Calculated properties

Compound  Symmetry  Case  Theory  Remark  Result  experiment
Zn3Cd2S4Se  #160  -3.6% (0001) biaxial strain, out-of-plane dimension fixed  GGA-PBE  -  calculated minimum direct band gap 0.652 eV  -
Heusler TiCo2Mn  Fm-3m  -  r2SCAN meta-GGA  doubtful  Debye temperature ΘD from the average sound velocity 515.4 K  -
ReMoTe4  #187  P = 1 GPa  r2SCAN+rVV10  doubtful  maximum site-projected spin moment 1.013 Bohr magnetons  -
WZrN2  #166  -  GGA-PBE  -  volume per atom 11.1 Å³/atom  -
Al2ScYO6  #164  constrained to the YLuAl2O6 lattice  HSEsol  -  calculated minimum direct band gap 5.579 eV  -
B2 ScAl  Pm-3m  -1.5% biaxial strain in the (001) plane  GGA-PBEsol  -  lowest zone-center optical phonon frequency (negative if imaginary) 292.2 cm^-1  -
CaBe2Ge2-type Pt2SrAs2  -  under uniaxial strain of +1.5% in the [100] direction  PET-MAD-S 1.6 (machine-learned potential)  -  volume per atom 20.2 Å³/atom  -
Al8C5  #166  -  SevenNet-l3i5 (machine-learned potential)  -  lowest zone-center optical phonon frequency (negative if imaginary) -140.2 cm^-1  -
Mo3SnS8  #187  -  GGA-PBEsol  -  DOS within ~0.4 eV of EF 0.088 states/eV per atom  -
Bi2GaTl  #156  -  GGA-PBEsol  doubtful: it includes the strain energy of another functional's geometry  ΔEf 0.21 eV atom⁻¹  -
CdMgS2  #166  +1.5% (0001) biaxial strain, out-of-plane dimension fixed  GGA-PBEsol  -  conduction-band effective mass 0.28 m_0  -
NbTiO4  #119  -  AM05  -  magnetization M 0.09 Bohr magnetons per atom  -
WMo2TiTe8  #25  (010) in-plane biaxial strain of +3%  DFT-LDA  -  DOS within ~0.4 eV of EF 0.408 states/eV per atom  -
Sn2GeSiO8  #5  -1.5% (001) biaxial strain, out-of-plane dimension fixed  GGA-PBEsol  doubtful  hole effective mass (harmonic mean over directions) 5.958 m_0  -
ScInSTe2  -  ultrathin sheet  PET-OMAD-S (machine-learned potential)  -  ΔEf -0.88 eV atom⁻¹  -
Ni3Fe2Mn  #47  +1.5% (100) biaxial strain, out-of-plane dimension fixed  PET-OMat-S (machine-learned potential)  -  strain energy Es 5.743 meV/atom; ⟨σ∥⟩ (tension positive) 5.222 GPa  -
GaAl3As4  #215  (111) in-plane biaxial strain of +1.5%  PBEsol+D3(BJ)  doubtful: it includes the strain energy of another functional's geometry  strain energy Es 18.58 meV/atom  -
TaLi2AsO6  #83  -  GW (G0W0 from PBE)  -  calculated minimum direct band gap 3.264 eV  -
ZrSiS  #129  -  PET-MAD-S 1.6 (machine-learned potential)  without LO-TO splitting  ω_max(Γ) 323 cm^-1  highest zone-centre phonon = 347 cm⁻¹ (tetragonal PbFCl-type, single crystal, 300 K, Raman spectroscopy)
NiAs-type CrTe  #194  (0001) in-plane biaxial strain of -2%  DFT-LDA  -  magnetization M 1.71 Bohr magnetons per atom  unstrained CrTe (P63/mmc): saturation moment per atom = 1.2 μB (extrapolated to 0 K)
AlInN2  #187  P = 16 GPa  r2SCAN meta-GGA  -  relative change in volume ΔV/V0 -7.415 %  -
WSe3  #221  -  GGA-PBEsol  -  volume per atom 29.2 Å³/atom  -
AuPt2Fe  #123  -  GGA-PBEsol  not the ground state  longitudinal wave velocity of the polycrystalline aggregate 4.297 km s⁻¹; transverse acoustic velocity vT in polycrystalline form 2.075 km s⁻¹; Debye temperature ΘD from the average sound velocity 282.5 K  -
monoclinic Nb6C5  C2/m  +1.2% uniaxial strain along [100]  GGA-PBE  -  volume per atom 12.3 Å³/atom  unstrained Nb6C5 (C2/m): volume = 12.00 Å³/atom (diffraction)